{"formula": "Mg3CdSTe3", "sg": "R3m", "xc": "B3LYP", "computed VBM–CBM gap [eV]": 2.7}
{"formula": "CrSbF6", "sg": "#148", "case": "[1-100], [0001] shear strain component = +4.5%", "xc": "HSE", "remark": "doubtful: the k-points may have missed a band edge, or a crossing of bands", "computed VBM–CBM gap [eV]": 4.3}
{"formula": "SrIn2O4", "sg": "#62", "case": "+2.4% [001] uniaxial strain", "expt.": "unstrained SrIn2O4 (tunnel structure, Pnma): band gap 3.6 eV", "xc": "HSE", "computed VBM–CBM gap [eV]": 3.5}
{"formula": "LaInCu2O4", "sg": "#164", "case": "using the LaYCu2O4 cell parameters", "xc": "HSE", "computed VBM–CBM gap [eV]": 1.4}
{"formula": "Hf3Zr5S4", "sg": "#8", "xc": "GGA-PBEsol", "computed VBM–CBM gap [eV]": 0.0}
{"formula": "CaF2", "sg": "Fm-3m", "case": "+3.38% shear strain between [110] and [001]", "expt.": "unstrained CaF2 (Fm-3m): band gap 12.5 eV", "xc": "DD-r2SCANH", "computed VBM–CBM gap [eV]": 12.8}
{"formula": "Pb3Sn3S2Se4", "sg": "#164", "case": "+0.75% [1-100] uniaxial strain", "xc": "HISS+SOC", "remark": "doubtful: so small a gap may close between the k-points", "computed VBM–CBM gap [eV]": 0.0}
{"formula": "Hf4PdAl", "sg": "#97", "xc": "r²SCAN", "computed VBM–CBM gap [eV]": 0.0}
{"formula": "hexagonal GaTe", "case": "[11-20], [1-100] shear strain component = +1.8%", "expt.": "GaTe (P63/mmc): smallest direct gap 1.45 eV (film, optical transmission)", "xc": "DFT-LDA", "remark": "doubtful: the gap is so narrow that the bands may be crossed or inverted", "computed VBM–CBM gap [eV]": 0.1}
{"formula": "HgB2Si8N8", "sg": "#164", "xc": "optPBE-vdW", "computed VBM–CBM gap [eV]": 0.0}
{"formula": "Zn4SnGeO8", "sg": "F-43m", "xc": "HSE", "computed VBM–CBM gap [eV]": 2.8}
{"formula": "Ga7P2As3Sb2", "sg": "#160", "xc": "HISS", "computed VBM–CBM gap [eV]": 0.7}
{"formula": "Rh3IrAl4", "sg": "#123", "xc": "HSE", "computed VBM–CBM gap [eV]": 0.0}
{"formula": "Al4Se3S3", "sg": "Cm", "case": "-0.5% uniaxial strain along [001]", "xc": "GW (G₀W₀@r2SCAN)", "computed VBM–CBM gap [eV]": 2.7}
{"formula": "Zn4Se2STe", "sg": "#6", "xc": "RS-DDH", "computed VBM–CBM gap [eV]": 2.4}
{"formula": "TaNbAsP", "sg": "#25", "case": "biaxially strained by -3% in the (001) plane", "xc": "r²SCAN", "computed VBM–CBM gap [eV]": 0.0}
{"formula": "LaAg2Al2", "sg": "#139", "case": "biaxially strained by -0.75% in the (110) plane", "xc": "HSE", "computed VBM–CBM gap [eV]": 0.0}
{"formula": "MgZn2Se3", "sg": "#157", "xc": "MN12-SX", "computed VBM–CBM gap [eV]": 2.7}
{"formula": "CaCu5Si", "sg": "#123", "xc": "r²SCAN", "computed VBM–CBM gap [eV]": 0.0}
{"formula": "Y2Se2S", "sg": "#2", "xc": "r2SCAN+D3(BJ)", "computed VBM–CBM gap [eV]": 1.7}
{"formula": "Ca3BPO3", "sg": "#194", "xc": "GGA-PBEsol", "computed VBM–CBM gap [eV]": 2.4}
{"formula": "InB4NAs4", "sg": "#160", "xc": "SG4", "computed VBM–CBM gap [eV]": 0.2}
{"formula": "LiZnPO4", "sg": "I-4", "case": "+1% uniaxial strain along [100]", "xc": "HSE", "computed VBM–CBM gap [eV]": 6.2}
{"formula": "SrYAgSe3", "sg": "Cmcm", "xc": "DFT-LDA", "computed VBM–CBM gap [eV]": 1.3}